DFT results

Crystal & Symmetry & System & Theory & Remark & V/N [Å³/atom] & expt. \\
\hline
MnFe$_2$Co$_4$Pt$_2$ & P3m1, No. 156 & -2% biaxial strain in the (0001) plane & MACE-MPA-0 (machine-learned potential) & - & 12.4 & - \\
HfRh$_4$In$_2$Si & P4/mmm, No. 123 & +2% biaxial strain in the (001) plane & HSEsol & - & 15.4 & - \\
Ti$_3$PtS$_8$ & R$\bar{3}$m, No. 166 & at 3 GPa & PET-MAD-S 1.6+D3(BJ) (machine-learned potential) & - & 18.2 & - \\
NiPd$_3$InSb & P3m1, No. 156 & - & MACE-MPA-0 (machine-learned potential) & - & 16.6 & - \\
Sn$_3$PbO$_8$ & Immm, No. 71 & - & r²SCAN & - & 12.6 & - \\
LiLaSe2 & R-3m, no. 166 & - & AM05 & - & 25.5 & - \\
LaFeGe$_3$ & I4mm, No. 107 & - & PET-OMAD-S (machine-learned potential) & - & 18.2 & volume 19.01 Å³/atom (295 K, diffraction) \\
USb2 & Pnma & - & r²SCAN & - & 28.0 & USb2 (P4/nmm): volume 26.59 Å³/atom (diffraction) \\
Sc$_3$Co$_2$Ag$_3$ & P$\bar{6}$2m, No. 189 & - & SevenNet-l3i5 (machine-learned potential) & - & 17.6 & - \\
Fe$_7$Ga & I4/mmm, No. 139 & - & HSE06 & doubtful & 12.6 & - \\
Ti10Zn8AlGa & I4/mmm & - & PET-MAD-S 1.6 (machine-learned potential) & - & 15.3 & - \\
Y2TaCo2 & Immm & -1.5% biaxial strain in the (001) plane & r²SCAN & - & 18.9 & - \\